Simulation summary

Within r²SCAN, OsAsPo (P21/c) is found to have a formation energy of -0.08 eV/atom.
Within r2SCAN+U, Cs<sub>2</sub>WF<sub>6</sub> (#164) is found to have a V/N of 19.1 A^3/atom.
Within r²SCAN, WCoSi (#62) is found to have a bulk modulus K of 276 GPa.
Within r2SCAN+U, Cs<sub>2</sub>V<sub>2</sub>HF<sub>5</sub> (#38) is found to have a ρ of 4.23 g/cc and a formation energy with respect to competing phases of 28 meV atom⁻¹.
Within r²SCAN, La2PtN2 (I4/mmm) is found to have a ρ of 9.31 g/cc, a formation energy with respect to competing phases of -142 meV atom⁻¹, a cohesive energy per atom of 6.06 eV/atom and a Fermi-level density of states of 0.03 per eV per atom.
Within r²SCAN, AcCdInO<sub>4</sub> (#14) is found to have a magnetization M of 0.00 μB per atom.
K2SO4 (P-3m1) was studied in r2SCAN+rVV10, where its formation energy equals -2.07 eV/atom. As measured, K2SO4 (orthorhombic, Pnma) has a formation enthalpy of -1438 kJ/mol.
α-iron(II) sulphate (#63) was studied in PBEsol+U+V (U and V by linear response), where its largest magnetic moment on any atom calculated with PBEsol+U+V equals 3.44 μB.
moganite (silicon(IV) oxide) (#15) was studied in HSE, where its theoretical smallest valence-to-conduction band separation at the same k-point equals 7.96 eV. As measured, SiO2 (P42/mnm) has an optical gap of 8.75 eV (single crystal, 290 K, optical absorption threshold).
Within HSE, Lu<sub>4</sub>Hf<sub>3</sub>O<sub>12</sub> (#2) is found to have a theoretical smallest valence-to-conduction band separation at the same k-point of 6.18 eV, a ρ of 9.82 g/cc and a formation energy with respect to competing phases of -23 meV atom⁻¹.
SrGa2S4 (Fddd) was studied in HSE06 under pressure (with r2SCAN's cells and pressures), where its HSE06 volume deformation potential of the minimum direct band gap equals 0.45 eV.
NiCr<sub>2</sub>S<sub>4</sub> (#12) (start: HSE06) was studied in DFT (HSE06), where its E<sub>g</sub> (HSE06 starting point for G₀W₀) equals 1.14 eV.
LiRuO<sub>3</sub> (#182) was studied in r²SCAN, where its magnetization M equals 0.00 μB per atom.
ordered Hf<sub>0.5</sub>Ti<sub>0.5</sub>Ni (#38) was studied in r²SCAN, where its formation energy equals -0.42 eV/atom.
Within r²SCAN, CaTi2Ga4 (I4/mmm) (remark: the magnetic order is undecided) is found to have a magnetization M of 0.36 μB per atom.
Tl<sub>4</sub>U<sub>3</sub>O<sub>11</sub> (#12) was studied in r²SCAN, where its formation energy equals -2.47 eV/atom.
Li47N11Te7 (P1) was studied in r²SCAN, where its V/N equals 12.8 A^3/atom.
Within HSE, BaHfN<sub>2</sub> (#129) is found to have a theoretical band gap E<sub>g</sub> of 2.24 eV. When BaHfN2 (P4/nmm) is measured, the band gap is 2.17 eV (polycrystal, optical absorption edge).
Mg<sub>2</sub>CdAs<sub>2</sub> (#6) was studied in r2SCAN+rVV10, where its cohesive energy per atom equals 2.74 eV/atom.
CaPd<sub>2</sub>Al<sub>3</sub> (#191) was studied in GGA-PBE, where its formation energy equals -0.77 eV/atom.
SrScCl<sub>5</sub> (#139) was studied in r²SCAN, where its ρ equals 2.21 g/cc, its formation energy with respect to competing phases equals 86 meV atom⁻¹ and its cohesive energy per atom equals 4.29 eV/atom.
Within an optimally tuned hybrid with spin-orbit coupling, Li2SrTiO4 (I-42m) is found to have a theoretical band gap E<sub>g</sub> of 7.62 eV.
Within HSEsol, Sr<sub>3</sub>AsN (#62) is found to have a magnetization M of 0.00 μB per atom.
Within GGA-PBE, ScVO<sub>4</sub> (scandium orthovanadate) (#181) is found to have a magnetization M of 0.00 μB per atom.